Calculated properties

SnGe7 [I-42m]
functional: optPBE-vdW
computed bandgap energy: 0.00 eV
observed: SnGe7 (alloy, Fd-3m): band gap 0.49 eV (film, 4 K, photoluminescence peak)

Al₃Ga₂InSb₆ [No. 156]
functional: DFT-PBEsol
second-order elastic constant C44: 24.28 GPa
isotropic Poisson ratio (VRH): 0.273
HV (empirical estimate): 4.073 GPa
isotropic aggregate VP: 4.180 km s⁻¹
transverse wave speed cT in a polycrystalline solid: 2.336 km s⁻¹
Debye temperature from elastic constants: 249.6 K

As₂Ca₂Sr [No. 164]
functional: DD-RSH-CAM
computed bandgap energy: 2.37 eV

zinc telluride (ZnTe) [No. 216], uniaxial strain ∥ [001]: +2.4%
functional: DD-RSH-CAM
computed bandgap energy: 2.32 eV
observed: unstrained ZnTe (F-43m): band gap 2.26 eV (298 K)

CdSeTe₂Zn₂ [No. 3]
functional: DFT-r2SCAN
remark: without LO-TO splitting
highest Γ-point phonon frequency: 196 cm-1

K4H4TeS3 [P1]
functional: DFT-HSE06
computed minimum vertical band gap: 2.365 eV

BaNa₂Sb₂Sr [No. 115]
functional: DFT-PBEsol
atomic volume: 38.0 Å^3/atom

Ag₃NbS₂SeTe [No. 8], (001) in-plane biaxial strain of -2%
functional: SevenNet-0 (machine-learned potential)
strain energy Es: 3.038 meV per atom
mean in-plane normal stress in the tension-positive convention: -0.810 GPa

potassium nitrite (KNO₂) [No. 44]
functional: r²SCAN+D3(BJ)
ΔEf: -1.01 eV/atom
observed: KNO2 (rhombic): formation enthalpy -88.39 kcal/mol, or -0.9582 eV/atom (298 K)

AlB₆N₄P₃ [No. 160]
functional: DFT-HSE06
ΔEf: -0.47 eV/atom

CoGaRuTi [No. 216], at p = 4 GPa
functional: DFT-r2SCAN
minimum optical phonon frequency ω_min at the Γ point (imaginary modes negative): 235.6 cm-1

AgInSc₂ [No. 123], at p = 1 GPa
functional: DFT-PBEsol
remark: doubtful; without LO-TO splitting
highest Γ-point phonon frequency: 222 cm-1

Hg₃I₃P [No. 6]
functional: mTASK
electron effective mass m*: 0.17 mₑ

Ca₃PbS₆Sn₂ [No. 12]
functional: SevenNet-0 (machine-learned potential)
remark: without LO-TO splitting
highest Γ-point phonon frequency: 222 cm-1

AgHg2AlSe2S2 [Cm]
functional: r²SCAN+SOC
atomic volume: 25.2 Å^3/atom

Mg₅Se₂Te₄Zn [No. 156]
functional: DFT-r2SCAN
remark: doubtful: two programs disagree under PBEsol
lattice parameter c: 21.66 Å

tetragonal SnTiO3 [P4mm]
functional: DFT-r2SCAN
maximum zone-centre phonon frequency ω_max of the modelled cell: 858.6 cm-1

As₃B₄In₂Sb₃ [No. 156]
functional: DFT-PBEsol
ΔEf: 0.29 eV/atom

CTiV [No. 164], 2/2 superlattice
functional: DFT-r2SCAN
density of states N(E) averaged over approximately EF ± 0.4 eV: 0.728 states/eV per atom
ħω_p (directional average): 3.352 eV
intraband plasma frequency ωp (E ∥ ab): 3.472 eV
free-carrier plasma energy in the c direction: 3.098 eV
bulk resistivity × MFP, directional mean: 13.98 10⁻¹⁶ Ω m²
ab-plane ρ × λ: 13.07 10⁻¹⁶ Ω m²

As₂GaInO₈ [No. 5]
functional: HSE06+BSE
ground-state direct-exciton binding energy: 0.985 eV
BSE refractive index at 589 nm: 1.784

InAl4N5 [R-3m]
functional: DFT-r2SCAN
remark: without LO-TO splitting
highest Γ-point phonon frequency: 817 cm-1

tetragonal silicon disulfide [No. 122]
functional: HSE06+BSE
BSE refractive index at 589 nm: 2.459

dinickel boride (Ni₂B) [No. 140], (001) in-plane biaxial strain of -1%
functional: v2-sregTM
density of states N(E) averaged over approximately EF ± 0.2 eV: 0.581 states/eV per atom

AlAs₄BIn₂ [No. 38]
functional: DFT (LDA)
ΔEf: -0.04 eV/atom